DFT results

formula & space group & case & method & remark & result & experiment \\
\hline
Zr₃NbTi₄Si₈ & Pmm2 & -1.6% biaxial strain in the (001) plane & DFT-PBE & - & calculated VBM–CBM gap 0.00 eV & - \\
WMoCuAl₅ & P4/mmm & - & EAM (force field) & - & softest optical mode frequency at q = 0 (negative if unstable) 81.26 cm^-1 & - \\
La3Ta2N3O4 & I-4m2 & - & r²SCAN+SOC & - & DOS near E_F (about ±0.4 eV) 0.254 states/eV per atom & - \\
ordered SrZr₀.₅Ti₀.₅O₃ & P4/mmm & - & DFT-PBE & - & E_f -3.17 eV per atom & - \\
hexagonal CdTe & - & - & HSE06@PBE & - & calculated VBM–CBM gap 1.49 eV & CdTe (P63mc): band gap 1.47 eV (film, UV-Vis absorption) \\
KSr2AsI2 & P-6m2 & on the lattice of RbSr2AsI2 & DFT-PBEsol & doubtful & average ε_∞ 5.206; direction-averaged n(0) 2.282 & - \\
Sr₂CrO₄ & Fmmm & - & DFT-PBEsol & not the ground state; doubtful: it relaxed to a cell whose proportions differ from the given one's by over 8% & calculated VBM–CBM gap 0.00 eV & Sr2CrO4 (I4/mmm): band gap 0.3 eV (film, in-plane optical conductivity) \\
YLuSi₂O₇ & C2/m & - & DFT-r2SCAN & - & electron effective mass m* 0.51 m_0 & - \\